Computed values

| Crystal | Symmetry | System | experimental value | Method | Remark | Result |
|---|---|---|---|---|---|---|
| YScInN3 | Imm2 | Ti substituting for Y, 1 in 5 | - | DFT-LDA | doubtful: it includes the strain energy of another functional's geometry | substitution energy 0.85 eV |
| Al$_3$Co | Pm$\bar{3}$m | (111) surface, film 6.5 angstroms in thickness | - | GGA-PBE | - | density of states within about 0.2 eV of the Fermi level 0.635 states/eV per atom |
| schafarzikite-type NiSb$_2$O$_4$ | - | Bi-for-Sb substitution (Bi$_{\mathrm{Sb}}$), 1 in every 8 substituted | - | GGA-PBEsol | not the ground state | net spin moment of the cell 7.999 μB; largest spin moment on one atom 1.523 μB |
| tetragonal ZrOS | P4/nmm | (100) surface, 9.0 Å film | - | rSCAN | - | ionization energy 6.25 eV |
| molybdomenite (PbSeO$_3$) | - | sheet, 3-layer | - | DFT-LDA | - | ionization energy 5.89 eV |
| C54 RuAl$_2$ | - | Cd-for-Al substitution (Cd$_{\mathrm{Al}}$), 1 in every 16 substituted | - | WC | doubtful: it includes the strain energy of another functional's geometry | substitution energy 2.24 eV |
| LaY$_2$H$_6$F$_3$ | R$\bar{3}$m | - | - | GGA-PBEsol | - | energy of formation -1.68 eV/atom |
| ordered WS$_{1.75}$Se$_{0.25}$ | P3m1 | Sb-for-Se substitution (Sb$_{\mathrm{Se}}$), 1 in every 4 substituted | - | PBE+D3(BJ) | - | lattice constant a 3.169 Å; lattice constant c 24.59 Å; mean distance from the doped site to its 3 nearest neighbours 2.776 Å; change in volume per atom 0.608 % |
| wurtzite GaAs | - | - | GaAs (F-43m): volume 22.59 Å³/atom (diffraction) | SevenNet-l3i5 (machine-learned potential) | - | volume 23.8 Å³/atom |
| MgCdZn$_4$O$_6$ | Pmm2 | neutral interstitial Zn (Zn$_{\mathrm{i}}$), 24-atom cell, chemical potentials of the pure elements | - | r²SCAN | doubtful: it includes the strain energy of another functional's geometry | defect formation energy 2.67 eV |
| alpha-WO$_3$ | P4/nmm | neutral interstitial O (O$_{\mathrm{i}}$), calculated in a cell of 32 atoms | - | DFT-LDA | doubtful: the moment doesn't fit the electron count, so bands are partly filled on this k-mesh | net spin moment of the cell 2.222 μB; largest spin moment on one atom 1.808 μB |
| TiGeSi | - | (010) film, around 9 Å in thickness, indices relative to the ordered structure's axes | - | GGA-PBEsol | - | density of states within about 0.2 eV of the Fermi level 0.857 states/eV per atom |
| AgTaS$_3$ | Cmcm | (110) surface, film 9.9 angstroms in thickness | - | GGA-PBE | - | mean distance to the nearest neighbour 2.429 Å; distance between the film's outermost nuclei 9.378 Å; shortest distance between two atoms 2.345 Å |
| GaB$_2$N$_3$ | Imm2 | (100) surface, film 5.4 angstroms in thickness | - | GGA-PBEsol | - | surface energy 1.79 J/m2 |
| WSTe | R3m | - | - | rev-vdW-DF2 | - | volume 21.6 Å³/atom |
| ordered RuGe$_{0.25}$Si$_{0.75}$ | R3 | Sb-for-Si substitution (Sb$_{\mathrm{Si}}$), 1 in every 12 substituted | - | GGA-PBEsol | - | substitution energy 2.11 eV |
| Mg$_2$CdPbF$_8$ | I4/mmm | - | - | GGA-PBE | doubtful: it includes the strain energy of another functional's geometry | energy of mixing from MgCdF4 and MgPbF4 in the P4/mmm structure 11.35 meV/atom |
| NaCl-type InSe | - | - | - | AM05 | - | density of states within about 0.4 eV of the Fermi level 0.477 states/eV per atom |
| LuS | P6$_3$/mmc | (10$\bar{1}$0) surface, film 9.4 angstroms in thickness | - | vdW-DF2 | doubtful: it includes the strain energy of another functional's geometry | surface energy 0.81 J/m2 |
| WMoS2Te2 | Cm | sheet, 1 layer | - | DFT-LDA | doubtful | ionization energy 6.01 eV |
| BaSr3O2I4 | Cm | - | - | GGA-PBE | - | energy of mixing from Sr2OI2 and Ba2OI2 in the Ibam structure 2.682 meV/atom |
| ordered MoS$_{1.5}$Se$_{0.5}$ | Pm | - | MoS1.5Se0.5 (alloy, P63/mmc): optical gap 1.79 eV (1 layer, photoluminescence) | r2SCAN+D3(BJ) | - | calculated widest gap near the Fermi level 0.955 eV; calculated gap between filled and empty levels 0.955 eV |
| ScSnGeSbSeS$_4$ | P3m1 | - | - | rVV10 | - | volume 23.8 Å³/atom |
| RuPtCu₂Al₄ | No. 35 | - | - | GGA-PBE | - | density of states within about 0.4 eV of the Fermi level 0.097 states/eV per atom |